formula & space group & system & functional & remark & result & experiment \\
\hline
Al4Ga3As7 & R3m, No. 160 & R3m chemical order, 29% hetero-pairs & r2SCAN meta-GGA & doubtful: it includes the strain energy of another functional's geometry & ΔE relative to the R3m ordered structure (14% unlike pairs) 0.823 meV per atom & - \\
GeF2 & Pnma, No. 62 & - & PBE0@PBE & - & calculated smallest valence-to-conduction band gap at the same k-point 6.312 eV & - \\
ZrHfGe2Si2 & C2 & -2.25% uniaxial strain along [001] & DFT (PBEsol) & - & average DOS within approximately ±0.2 eV of the Fermi level 0.307 states/eV per atom; E(ε) − E(0) 8.102 meV per atom; uniaxial stress (tension positive) -6.751 GPa & - \\
LaYO3 & P-3m1, No. 164 & - & DFT (PBEsol) & - & calculated smallest valence-to-conduction band gap at the same k-point 3.864 eV & - \\
H2FeO2 & - & ultrathin sheet & WC & - & maximum atom-resolved spin moment 3.535 Bohr magnetons & - \\
InI & F-43m, No. 216 & - & SCAN & - & E_f -0.44 eV atom⁻¹ & InI (Cmcm): formation enthalpy = -27.8 kcal/mol (298 K) \\
VNbCN & P3m1 & +3% biaxial strain in the (11-20) plane & DFT (PBEsol) & - & calculated energy gap 0.00 eV & - \\
Ca7NiIr2O12 & R32 & - & PBE+U & - & mean atomic volume 12.7 A^3/atom & - \\
SnGeSi2O8 & P2/m, No. 10 & - & WC & - & electron band mass 0.29 m_0 & - \\
Ba2RuNbO6 & P4/mmm & +3% biaxial strain in the (110) plane & DFT-LDA & - & average DOS within approximately ±0.2 eV of the Fermi level 0.383 states/eV per atom; spin polarization around the Fermi energy -5.82 %; maximum atom-resolved spin moment 0.565 Bohr magnetons; E(ε) − E(0) 23.59 meV per atom; mean in-plane normal stress in the tension-positive convention 9.707 GPa & - \\
SnHgTiTe4 & R3m & - & DFT-LDA & - & average DOS within approximately ±0.2 eV of the Fermi level 0.599 states/eV per atom; spin polarization around the Fermi energy 37.00 %; maximum atom-resolved spin moment 0.337 Bohr magnetons & - \\
Ba2Zr2N3F3 & P4mm & -1% biaxial strain in the (001) plane & DFT (PBE) & doubtful: the k-mesh, or the interpolation on it, may be too coarse & average DOS within approximately ±0.2 eV of the Fermi level 0.135 states/eV per atom & - \\
MoWS4 & P-6m2 & +2% biaxial strain in the (0001) plane, other dimensions held & optB88-vdW & - & E(ε) − E(0) 12.51 meV per atom; mean in-plane normal stress in the tension-positive convention 5.215 GPa & - \\
AlBN2 & P3m1, No. 156 & - & DFT (PBEsol) & without LO-TO splitting & highest-frequency Γ mode without LO–TO splitting 1019 cm-1 & - \\
Nb3Ag & Pm-3m, No. 221 & lattice parameters set to Zr3Ag values & DFT (PBEsol) & - & ⟨d_NN⟩ 3.071 angstrom; mean distance d_avg of the 12 nearest atoms from the Nb site 3.071 angstrom & - \\
ScCu2GaO4 & P312 & +1.5% biaxial strain in the (0001) plane & DFT (PBEsol) & - & electron band mass 0.61 m_0 & - \\
FeCo2PtNi4 & P4mm & - & MACE-MPA-0 (machine-learned potential) & - & Voigt–Reuss–Hill shear modulus 95.89 GPa; modulus of elasticity (Hill average) 248.8 GPa; C11 288.0 GPa; C12 159.9 GPa; C13 165.6 GPa; C33 285.9 GPa & - \\
Mn3AuZn2 & Cmmm, No. 65 & - & DFT (PBEsol) & - & mean atomic volume 13.8 A^3/atom & - \\
GeBi2Te4 & R-3m, No. 166 & biaxially strained by -3% in the (0001) plane, cell otherwise fixed & GFN1-xTB (tight binding) & without LO-TO splitting & highest-frequency Γ mode without LO–TO splitting 189 cm-1 & unstrained GeBi2Te4 (R-3m): highest zone-centre phonon = 152 cm⁻¹ (single crystal, 300 K, Raman scattering) \\
SiGe5N8 & Pm & +0.75% shear strain between [010] and [001] & DFT (PBEsol) & - & calculated energy gap 2.51 eV & - \\
MgFeO3 & R-3, No. 148 & uniaxial [0001] strain of +2%, laterally clamped & DFT (PBEsol) & - & calculated energy gap 0.00 eV & - \\
ordered Hf0.5Zr0.5O2 & P-4m2, No. 115 & - & DFT (PBE) & - & mean atomic volume 11.4 A^3/atom & - \\
Hf2TaC3 & I4/mmm, No. 139 & - & PET-OMat-S (machine-learned potential) & - & E_f -0.91 eV atom⁻¹ & - \\
FeNiC2O6 & R-3, No. 148 & - & vdW-DF-cx & not the ground state & magnetic moment 0.22 μB per atom & - \\